Calculated properties

When monoclinic GaIn₂B₂As₅ [Cm] is calculated with r2SCAN, the crystal density is 5.578 g/cm³, the nearest-neighbor distance averaged over all atoms is 2.273 Å, the unit-cell parameter a is 12.74 Å, the b lattice parameter is 3.835 Å, the unit cell dimension c is 9.587 Å and the β (conventional cell) is 117.9 degrees.
We ran r2SCAN on rhombohedral BaB₂GeO₆ [R3̄] and found that its crystal density is 4.636 g/cm³, its nearest-neighbor distance averaged over all atoms is 1.560 Å, its unit-cell parameter a is 4.852 Å, its unit cell dimension c is 17.27 Å and its mean bond length between the Ba site and its 6 nearest neighbours is 2.709 Å.
We ran r2SCAN on tolovkite (IrSbS) [P213] and found that its crystal density is 10.26 g/cm³, its nearest-neighbor distance averaged over all atoms is 2.484 Å, its unit-cell parameter a is 6.073 Å and its mean bond length between the Ir site and its 6 nearest neighbours is 2.531 Å. As measured, it has a density of 10.5 g/cm³ (tolovkite) and a = 6.025 Å (experimental cell quoted from the ICSD).
We ran r2SCAN on orthorhombic InB₃AsBi₃ [Amm2] and found that its crystal density is 7.705 g/cm³, its nearest-neighbor distance averaged over all atoms is 2.303 Å, its unit-cell parameter a is 3.979 Å, its b lattice parameter is 8.008 Å, its unit cell dimension c is 11.49 Å and its mean bond length between the B site and its 4 nearest neighbours is 2.395 Å.
We ran r2SCAN on tetragonal AgCuZnSiSe₄ [I4̄] and found that its crystal density is 5.328 g/cm³, its nearest-neighbor distance averaged over all atoms is 2.380 Å, its unit-cell parameter a is 5.674 Å, its unit cell dimension c is 11.25 Å and its mean bond length between the Si site and its 4 nearest neighbours is 2.306 Å.
We ran r2SCAN on tetragonal HfTi₄ZrN₆ [P4/mmm] and found that its crystal density is 7.243 g/cm³, its nearest-neighbor distance averaged over all atoms is 2.097 Å, its unit-cell parameter a is 3.089 Å, its unit cell dimension c is 13.10 Å and its mean bond length between the Zr site and its 6 nearest neighbours is 2.197 Å.
When CrSe2 [R-3m] is calculated with r2SCAN+rVV10, the crystal density is 5.577 g/cm³, the nearest-neighbor distance averaged over all atoms is 2.486 Å, the unit-cell parameter a is 3.486 Å, the unit cell dimension c is 17.82 Å and the mean bond length between the Cr site and its 6 nearest neighbours is 2.486 Å.
When tetragonal BeZn₃Te₄ [P4̄m2] is calculated with r2SCAN, the crystal density is 5.492 g/cm³, the nearest-neighbor distance averaged over all atoms is 2.583 Å, the unit-cell parameter a is 4.237 Å, the unit cell dimension c is 12.05 Å and the mean bond length between the Be site and its 4 nearest neighbours is 2.504 Å.